[r2SCAN+D3(BJ)] 1T-platinum disulfide [No. 164]: V/N = 18.5 Å³ per atom; vs experimental value: volume = 18.26 Å³/atom (diffraction)
[LDA] orthorhombic iridium monosilicide: theoretical VBM–CBM gap = 0.00 eV
[r2SCAN] ordered InP0.6Sb0.4 [No. 119]: shear modulus (VRH average) = 28.22 GPa, Hill Young's modulus E_H = 72.59 GPa, elastic tensor component C11 = 102.0 GPa, elastic tensor component C12 = 24.66 GPa, elastic tensor component C13 = 43.68 GPa
[LDA] Lu3ZrO [Pm-3m]: V/N = 19.4 Å³ per atom
[r2SCAN+rVV10] PdAgC2 [No. 194]: formation energy = 1.70 eV atom⁻¹
[GW (G0W0 from PBE)] LaAlOTe2 [Pca21]: theoretical VBM–CBM gap = 1.26 eV
[r2SCAN] TiAl2Si [I-4m2]: formation energy = -0.43 eV atom⁻¹
[PBEsol] Nb5Pt [No. 65]: elastic Debye temperature θ_D = 342.8 K